DFT results

Crystal	Symmetry	System	experiment	Theory	Result
NiAs-type magnesium telluride	-	-	-	derived from AMSET without the carriers' screening of phonons (r²SCAN's bands fitted to HSE06's, with spin-orbit coupling), and from the phonons' Boltzmann equation (r²SCAN+rVV10)	peak figure of merit with electrons at 900 K for the lattice scaled from 300 K 0.6
CuNi3O4	P4122, tetragonal	-	-	r²SCAN+U+rVV10	shear modulus 83 GPa; Young's modulus 220 GPa
IrAsTe	P213, cubic	-	-	HSE06 hybrid DFT	calculated least direct gap 2.00 eV
NH4GeBO4	Pna21	-	-	HSE06 hybrid DFT	calculated band gap 6.33 eV
V2Be3Zn	P63/mmc	(11-20) surface	-	DFT (PBEsol)	work function 4.83 eV
chalcopyrite zinc tin nitride	I-42d, tetragonal	-	-	HSE06 with spin-orbit coupling where it matters, at 300 K	density-of-states mass of the electrons in HSE06 0.11 mₑ
TlCuHfS3	P21/m, monoclinic	-	-	HSE06 hybrid DFT	calculated band gap 1.57 eV
Cs2RbSrSiS4I	P21/c	-	-	r2SCAN meta-GGA	density 3.49 g/cm³; energy above competing phases 16 meV/atom; cohesive energy 3.79 eV/atom
HfZrAl5Si	Pmma, orthorhombic	-	-	r2SCAN meta-GGA	volume 16.9 Å³ per atom
Ag2B4O7	I41cd, tetragonal	-	-	HSE06 hybrid DFT	formation energy -1.95 eV per atom
Nb2VMoSe6	P6322, hexagonal	-	-	r2SCAN meta-GGA	shear modulus 55 GPa; Young's modulus 132 GPa
Ba3MgAu3	C2/m, monoclinic	-	-	r2SCAN meta-GGA	volume 32.2 Å³ per atom
copper(I) telluride	Pmmn, orthorhombic	-	-	r2SCAN meta-GGA	shear modulus 17 GPa; Young's modulus 44 GPa
NaSrCaGeN3	C2/m, monoclinic	-	-	r2SCAN meta-GGA	volume 14.9 Å³ per atom
Cu2Pd3O8	P-1	-	-	r²SCAN+U	density 6.00 g/cm³; energy above competing phases 21 meV/atom
barium hexafluorogermanate	R-3m, rhombohedral	-	volume 13.63 Å³/atom (diffraction)	r²SCAN+rVV10	volume 13.6 Å³ per atom
calcite-type vanadium borate	-	double counting: following, bands: r2scan, kelvin: 600, wavelength: 633	-	r²SCAN+DMFT at 600 K with no U on the anions	reflectance at 633 nm by DMFT 12 %; absorption coefficient at 633 nm by DMFT 3.1 per μm; photon energy at which an insulator's absorption reaches 5 per μm by DMFT 2.4 eV; solar absorptance of a 200 nm film by DMFT 36 %
Li2Pt3Ga	P-3m1, trigonal	-	-	r2SCAN meta-GGA	formation energy -0.73 eV per atom
ScTa3O6	R-3, rhombohedral	-	-	r2SCAN meta-GGA	bulk modulus 159 GPa
LiBeSb	P63mc, hexagonal	-	-	HSE06 hybrid DFT	assured density-of-states mass of the electrons in HSE06 1.39 mₑ; least vertical distance from the electrons' band to the next, near its edge, in HSE06, up to 5 eV 0.63 eV; limited density-of-states mass of the electrons in HSE06 1.39 mₑ
Ca2V3O8	C2/m, monoclinic	-	-	r²SCAN+U	volume 12.0 Å³ per atom
PtGeS	Pca21	-	-	an optimally tuned hybrid (PBE-based, with a spin-orbit correction)	calculated excess of the least direct gap over the band gap, by the optimally tuned hybrid 0.54 eV
CdZnO2	P3m1	-	-	AMSET without the carriers' screening of phonons (r²SCAN's bands fitted to HSE06's, with spin-orbit coupling)	share of polar phonons in the pure crystal's scattering of holes at 600 K 84 %; ratio of the best axis's peak power factor with holes at 600 K by AMSET to the worst axis's at that doping 1.2; peak power factor with holes at 600 K by AMSET along the best axis 8.8 μW/(cm K²); conductivity with 10¹⁹ holes per cm³ at 600 K by AMSET 4 S/cm; mobility with 10¹⁹ holes per cm³ at 600 K by AMSET 2 cm²/(V s)
Ta3V2WC	Fd-3m, cubic	-	-	DFT (PBEsol)	volume 14.3 Å³ per atom
AgNiCoO4	P-1, triclinic	-	-	r2SCAN meta-GGA	net magnetic moment 0.00 μB per atom
CrB-type ScGa	-	-	-	r2SCAN meta-GGA	bulk modulus 83 GPa
Ta2Os4ZnSn	P4/mmm	element: Sn	-	harmonic phonons in HSE06 (as a correction to r²SCAN's)	lowest optical phonon at Γ (negative if imaginary) by HSE06 108 cm⁻¹; highest phonon at Γ without the LO shift by HSE06 243 cm⁻¹; lowest phonon among the waves that double the cell (negative if imaginary) by HSE06 78 cm⁻¹; most imaginary phonon (negative, or 0 if there is none) by HSE06 0 cm⁻¹; top of the phonon spectrum by HSE06 258 cm⁻¹; mean phonon frequency by HSE06 159 cm⁻¹
Co4Ga2O9	P-3c1	temperature: 300	-	Boltzmann equation in the hybrid HSE06	mean lattice thermal conductivity at 300 K by the Boltzmann equation in HSE06 28.62 W/(m K); lattice thermal conductivity in HSE06 at 300 K in the worst direction 27.8 W/(m K); ratio of the best direction's lattice thermal conductivity to the worst's at 300 K by the Boltzmann equation in HSE06 1.05; mean width of the phonons, as a share of their frequency, at 300 K by the Boltzmann equation in HSE06 0.63 %; share of the lattice thermal conductivity that is tunnelling between modes at 300 K by the Boltzmann equation in HSE06 1.22 %
thortveitite-type scandium pyrogermanate(20-1) slab	-	-	-	r2SCAN meta-GGA	surface energy 1.10 J/m²
Ti3SnO8	P-4m2, tetragonal	-	-	r2SCAN meta-GGA	mean electron effective mass 0.80 electron masses
KBa3Sn5SbO16	P21/m, monoclinic	-	-	r2SCAN meta-GGA	shear modulus 33 GPa; Young's modulus 88 GPa
LiAg2SbS4	Pmn21, orthorhombic	-	-	at 0 K, r²SCAN	largest clamped Pockels coefficient r 6.20 pm/V; largest clamped n³r 99.6 pm/V; clamped n³r over the permittivity along the field in the best direction 11.46 pm/V